Crystal  Space group  Case  Method  Remark  Result  measured
Au2Sc2SeS3  Cm  -  DFT (PBEsol)  -  lowest zone-centre optic mode frequency (negative when imaginary) 46.20 cm^-1  -
monoclinic LiTa2  P21/m  constrained to the Ta2Cu lattice  rev-vdW-DF2  -  DOS near EF (about ±0.2 eV) 1.044 states/eV per atom  -
tetragonal GaCuI4  I-4  P = 1.5 GPa  HSE06 hybrid DFT  without LO-TO splitting  highest phonon wavenumber at q = 0 (without LO–TO splitting) 222 cm^-1  -
orthorhombic Ti5Te  Cmmm  -  DFT (PBEsol)  -  maximum distance from Ti to its first-shell neighbors 3.011 Å  -
triclinic Ga6N2P2SbAs  P1  -  MACE-MPA-0 (machine-learned potential)  -  lowest zone-centre optic mode frequency (negative when imaginary) 66.86 cm^-1  -
orthorhombic Al2NiTi  Cmcm  constrained to the ScNiAl2 lattice  r2SCAN meta-GGA  -  electron-phonon coupling constant λ 0.597; average distance an electron travels between collisions at 300 K 3.239 nm  -
orthorhombic Al3P2As  Imm2  P = 1 GPa  r2SCAN meta-GGA  -  maximum distance from Al to its first-shell neighbors 2.442 Å; ΔV/V -1.129 %  -
rhombohedral Bi2Na3Rb2Cs  R-3m  -  DFT (PBEsol)  -  formation energy per atom -0.3 eV/atom  -
yttrium hypocarbide electride  -  (0001) in-plane biaxial strain of -0.8%  DFT-LDA  -  average volume per atom 21 Å3/atom  unstrained Y2C (R-3m): volume 22.71 Å³/atom (diffraction)
rhombohedral tantalum(IV) selenide  R-3m  shear strain of +3.38% between the [1-100] and [11-20] directions  r2SCAN+D3(BJ)  without LO-TO splitting  highest phonon wavenumber at q = 0 (without LO–TO splitting) 269 cm^-1  -
orthorhombic AlSc3AsS3  Immm  -  optB86b-vdW  doubtful: it includes the strain energy of another functional's geometry  formation energy per atom -1.6 eV/atom  -
rhombohedral GaYSc2N4  R3m  -  vdW-DF3-opt1  -  average volume per atom 12 Å3/atom  -